The (110) facet of Mo1 Nb2 V1 [Fm-3m] (6.7 Å thin film) was studied in SevenNet-0 (machine-learned potential), where its surface energy γ equals 2.7 J/m^2.
Within SCAN+rVV10, a neutral titanium self-interstitial (Ti_{i}) in Pt4 S4 Se6 Ti1 [P3m1] (45-atom simulation cell) is found to have a near-Fermi-level density of states (DOS, window half-width ≈ 0.4 eV) of 0.317 states/eV per atom.
Within r2SCAN-L, Be1 Cd3 Se3 Te1 [R3m] is found to have a hole effective mass (harmonic mean over directions) of 0.359 m₀ and a mixing energy relative to BeCd3Se4 and BeCd3Te4 in the P-43m structure of 12.26 meV atom⁻¹.
Within PBEsol, Mo1 O4 Zn1 [P21/c] is found to have an average volume per atom of 26 Å³ per atom. Experimentally, Mo1 O4 Zn1 (P-1) has a volume of 14.27 Å³/atom (diffraction).
Within PBEsol, Mo2 Ta3 W1 [Cmmm] is found to have a wavenumber of the lowest-lying optical phonon at the Brillouin zone centre (negative if imaginary) of 138.9 1/cm.
Within r2SCAN, As4 La2 Rh3 V1 [C222] is found to have a near-Fermi-level density of states (DOS, window half-width ≈ 0.4 eV) of 0.463 states/eV per atom, a spin polarisation in the vicinity of the Fermi level of 8.59 % and a largest single-site spin moment (m_max) of 2.218 Bohr magnetons.
Al1 B6 Nb7 [C2] (pair arrangement: intermediate) was studied in HSE12 (remark: doubtful: it includes the strain energy of another functional's geometry), where its E(pair) − E(isolated defects) equals -0.642 eV.
Within SOGGA, TaRu3 [P63/mmc] is found to have an average volume per atom of 14 Å³ per atom.